{"formula": "CsScCdCl6", "sg": "P312, no. 149", "case": "neutral cadmium-on-chlorine antisite, supercell of 27 atoms", "xc": "r2SCAN", "M_tot per cell [μB]": 1, "highest spin magnetic moment among all atomic sites [μB]": 0.182}
{"formula": "ordered Cs0.8K0.2H", "sg": "R-3m, no. 166", "case": "(11-20) surface plane, 6.5 Å thin film", "xc": "HSE06", "calculated E_g [eV]": 2.68}
{"formula": "YZrB4", "sg": "P6/mmm, no. 191", "xc": "SG4", "remark": "doubtful: it includes the strain energy of another functional's geometry", "enthalpy of formation [eV atom⁻¹]": -0.88}
{"formula": "Cu2ZnSiSe4", "sg": "Pmn2_1, no. 31", "case": "gallium at the zinc position, sublattice concentration 1/4", "xc": "r2SCAN", "unit-cell parameter a [Å]": 7.876, "unit-cell edge length b [Å]": 6.738, "c-axis length [Å]": 6.448, "doped-site bond distance d_avg, averaged over the 4 nearest neighbours [Å]": 2.581, "relative change in mean atomic volume [%]": 1.220}
{"formula": "Hf5MoRu4", "sg": "P4/mmm, no. 123", "case": "(1 0 1) surface plane, 12.6 Å thin film", "xc": "HSE06", "calculated E_g [eV]": 0.00}
{"formula": "Y3AsS2", "sg": "P-3m1, no. 164", "case": "(11-20) surface plane, 9.8 Å thin film", "xc": "r2SCAN+SOC", "workfunction [eV]": 2.84}
{"formula": "D019 Fe3Ga", "case": "manganese at the iron position, sublattice concentration 1/18", "xc": "PBEsol", "DOS within ~0.4 eV of E_F [states/eV per atom]": 0.842, "spin polarization near the Fermi level [%]": 4.11, "M_tot per cell [μB]": 35.9, "highest spin magnetic moment among all atomic sites [μB]": 2.133}
{"formula": "Ni6InSb", "sg": "P4/mmm, no. 123", "case": "manganese at the nickel position (next to 4 In and 8 Ni), sublattice concentration 1/24", "xc": "r2SCAN+rVV10", "DOS within ~0.4 eV of E_F [states/eV per atom]": 0.589, "spin polarization near the Fermi level [%]": -11.11, "M_tot per cell [μB]": 5.13, "highest spin magnetic moment among all atomic sites [μB]": 3.833}
{"formula": "Ba2AgCu", "sg": "P2_1/m, no. 11", "case": "(0 1 0) surface plane, 4.6 Å thin film", "xc": "PET-OMAD-S (machine-learned potential)", "specific surface energy [J m⁻²]": 0.41}
{"formula": "La3YSb4", "sg": "Cmmm, no. 65", "case": "neutral vacancy on the antimony sublattice (next to 4 La and 2 Y), supercell of 32 atoms", "xc": "r2SCAN", "average displacement of first-nearest-neighbor atoms away from the defect site [Å]": 0.077, "maximum displacement of a host atom from its unrelaxed position [Å]": 0.130}
{"formula": "ordered Ga0.2Al0.8As0.4Sb0.6", "sg": "Cm, no. 8", "case": "(0 1 0) surface plane, 6.3 Å thin film", "xc": "LDA", "ionization potential (IP) [eV]": 5.07}
{"formula": "NaCl-type YS", "case": "(0 0 1) surface plane, 8.2 Å thin film", "xc": "PBEsol", "specific surface energy [J m⁻²]": 0.67}
{"formula": "WMn4Ru", "sg": "F-43m, no. 216", "case": "titanium at the tungsten position, sublattice concentration 1/4", "xc": "PBEsol", "energy of substitution [eV]": -0.42}
{"formula": "Ga4Ta3NbO16", "sg": "C2", "xc": "r2SCAN", "remark": "doubtful", "hole effective mass (harmonic mean over directions) [mₑ]": 2.126}
{"formula": "Fe2IrAl3", "sg": "P4/mmm, no. 123", "xc": "r2SCAN", "remark": "doubtful: it includes the strain energy of another functional's geometry", "enthalpy of formation [eV atom⁻¹]": -0.46}
{"formula": "Fe5AgPt3Ni", "sg": "Pmm2, no. 25", "xc": "PET-OMat-S (machine-learned potential)", "enthalpy of formation [eV atom⁻¹]": -0.07}
{"formula": "SrSnGeO5", "sg": "C2/c, no. 15", "case": "bismuth at the germanium position, sublattice concentration 1/4", "xc": "vdW-DF-cx", "M_tot per cell [μB]": 0.925, "highest spin magnetic moment among all atomic sites [μB]": 0.178}
{"formula": "TaV4Ga3", "sg": "Immm", "case": "(100) surface, 8.5 Å film", "xc": "PBEsol", "DOS within ~0.2 eV of E_F [states/eV per atom]": 0.789}
{"formula": "CsSrF3", "sg": "P4/mbm, no. 127", "case": "neutral cesium-on-strontium antisite, 40-atom host supercell, chemical potentials taken from the elemental phases", "xc": "r2SCAN+D3(BJ)", "remark": "doubtful: it includes the strain energy of another functional's geometry", "defect formation enthalpy ΔH_f [eV]": 7.79}
{"formula": "La6SbTe3S2", "sg": "C2/m, no. 12", "case": "(0 1 0) surface plane, 13.0 Å thin film", "xc": "r2SCAN+SOC", "workfunction [eV]": 2.34}
{"formula": "ordered In0.25Ga0.75P0.75Sb0.25", "sg": "Pmm2, no. 25", "case": "germanium at the antimony position, sublattice concentration 1/4", "xc": "PBEsol", "energy of substitution [eV]": -0.04}
{"formula": "HfRuFeGa", "sg": "F-43m", "case": "(110) surface, 8.6 Å film", "xc": "HISS", "workfunction [eV]": 4.37}
{"formula": "FeCo4Ni3", "sg": "R3m, no. 160", "case": "(11-20) surface plane, 6.1 Å thin film", "xc": "PBEsol", "DOS within ~0.2 eV of E_F [states/eV per atom]": 1.233, "spin polarization near the Fermi level [%]": -67.67, "highest spin magnetic moment among all atomic sites [μB]": 2.927}
{"formula": "Ca2V2O7", "sg": "C2/m", "case": "(110) surface, 5.6 Å film", "xc": "GW (G0W0 from PBE)", "calculated E_g [eV]": 6.86, "lab value": "bulk Ca2V2O7 (P-1): band gap 2.67 eV (powder, UV-visible absorption edge)"}